Relaxed structures from a DFT study of Ir on As's site in As2Te3 (C2/m)

They can include metastable forms and reference structures, such as a clean host or a free molecule. Learned potentials proposed many of the starting structures, and made any amorphous part.

A periodic cell (As19IrTe30, charge -2), relaxed in HSE06:
50
Lattice="-0.8559 0 9.9521 7.3066 -10.0542 0.0239 7.3066 10.0542 0.0239" pbc="T T T"
Te 5.36 -1.9 0.147
Te 5.381 1.902 0.077
Te 5.396 -6.001 0.336
Te 12.684 0.024 0.338
Te 5.391 6.151 0.346
As 10.206 -3.983 1.313
As 2.92 -2.028 1.333
As 3.004 2.013 1.44
As 10.288 0.14 1.644
As 10.3 3.831 1.567
Te 7.481 0.003 2.813
Te 7.753 -8.057 2.923
Te 7.533 -4.038 2.876
Te 7.444 4.106 2.854
Te 7.666 8.113 3.014
Te 4.012 0.036 3.343
Te 11.005 2.046 3.385
Te 3.925 4.083 3.403
Te 3.852 -4.03 3.485
Te 11.005 -1.922 3.497
As 8.528 -2.02 4.288
As 1.59 0.045 4.342
As 8.804 -6.066 4.372
As 8.69 6.069 4.396
As 7.723 2.037 4.493
As 5.294 2.055 5.309
As 5.192 -2.162 5.48
As 5.054 6.069 5.646
As 5.028 -6.017 5.709
As 12.253 -0.019 5.73
Te 9.938 -3.985 6.625
Te 2.846 -1.882 6.623
Te 9.908 4.042 6.708
Te 9.867 0.056 6.775
Te 2.506 1.916 6.904
Te 5.91 0.016 7.029
Te 6.154 4.036 6.996
Te 6.048 -8.059 7.142
Te 6.189 -4.064 7.109
Te 6.098 8.094 7.131
Ir 3.658 -0.012 8.371
As 3.532 3.917 8.401
As 3.552 -4.099 8.6
As 10.847 1.976 8.569
As 10.846 -1.974 8.667
Te 8.381 6.175 9.632
Te 8.443 -6.017 9.711
Te 8.365 -2.026 9.703
Te 1.363 0.021 9.665
Te 8.386 2.048 9.777

A periodic cell (As19IrTe30), relaxed in DD-RSH-CAM:
50
Lattice="-0.8559 0 9.9521 7.3066 -10.0542 0.0239 7.3066 10.0542 0.0239" pbc="T T T"
Te 5.33 -1.874 0.222
Te 5.33 1.876 0.221
Te 5.41 -6.022 0.377
Te 12.706 0.001 0.41
Te 5.412 6.019 0.373
As 10.194 -3.985 1.398
As 2.878 -2.001 1.446
As 2.882 1.999 1.448
As 10.191 3.988 1.399
As 10.222 0.002 1.465
Te 7.459 -4.046 2.705
Te 7.447 -0.001 2.688
Te 7.455 4.043 2.702
Te 7.509 -8.028 2.805
Te 7.505 8.029 2.802
Te 3.728 -4.042 3.431
Te 3.669 -0.003 3.438
Te 3.734 4.037 3.434
Te 10.913 -2.018 3.462
Te 10.91 2.018 3.463
As 8.408 -2.021 4.182
As 8.404 2.018 4.181
As 8.552 -6.047 4.285
As 1.187 -0.001 4.251
As 8.547 6.044 4.279
As 5.193 -2.118 5.568
As 5.188 2.117 5.562
As 5.271 -6.05 5.775
As 12.598 0 5.807
As 5.266 6.05 5.772
Te 10.104 -4.008 6.656
Te 2.82 -1.901 6.713
Te 10.155 0 6.673
Te 2.817 1.896 6.714
Te 10.108 4.008 6.655
Te 5.903 -0.001 7.137
Te 6.266 -3.998 7.193
Te 6.263 3.996 7.187
Te 6.27 -8.044 7.285
Te 6.268 8.043 7.283
Ir 3.622 -0.001 8.432
As 3.613 -4.045 8.578
As 10.924 -2.008 8.593
As 10.924 2.008 8.592
As 3.611 4.044 8.576
Te 8.402 -6.04 9.656
Te 8.417 -1.999 9.658
Te 1.256 0.001 9.656
Te 8.416 1.993 9.657
Te 8.4 6.036 9.651

A periodic cell (As19IrTe30, charge -2), relaxed in DD-RSH-CAM:
50
Lattice="-0.8559 0 9.9521 7.3066 -10.0542 0.0239 7.3066 10.0542 0.0239" pbc="T T T"
Te 5.379 -1.894 0.149
Te 5.392 1.903 0.078
Te 5.412 -6.008 0.343
Te 12.706 0.025 0.339
Te 5.402 6.136 0.332
As 10.198 -3.977 1.317
As 2.917 -2.03 1.35
As 2.989 2.024 1.437
As 10.273 0.14 1.633
As 10.286 3.843 1.569
Te 7.493 -0.013 2.811
Te 7.442 4.114 2.838
Te 7.752 -8.064 2.94
Te 7.541 -4.042 2.878
Te 7.682 8.117 3.024
Te 4.045 0.034 3.342
Te 10.975 2.048 3.421
Te 3.937 4.078 3.41
Te 3.871 -4.03 3.476
Te 11.033 -1.938 3.486
As 8.551 -2.037 4.307
As 8.809 -6.079 4.409
As 1.617 0.053 4.379
As 8.699 6.073 4.417
As 7.715 2.04 4.481
As 5.265 2.043 5.298
As 5.187 -2.152 5.469
As 5.034 6.069 5.623
As 5.015 -6.016 5.671
As 12.244 -0.02 5.696
Te 9.908 -3.988 6.63
Te 2.831 -1.889 6.63
Te 9.893 4.042 6.707
Te 9.855 0.051 6.769
Te 2.484 1.915 6.9
Te 5.915 0.017 7.036
Te 6.145 4.04 6.995
Te 6.047 -8.056 7.122
Te 6.179 -4.066 7.108
Te 6.086 8.092 7.123
Ir 3.656 -0.008 8.372
As 3.557 3.942 8.414
As 3.567 -4.096 8.595
As 10.854 -1.957 8.648
As 10.873 1.987 8.572
Te 8.373 6.158 9.645
Te 8.429 -6.021 9.701
Te 8.355 -2.003 9.71
Te 1.355 0.02 9.664
Te 8.378 2.041 9.774
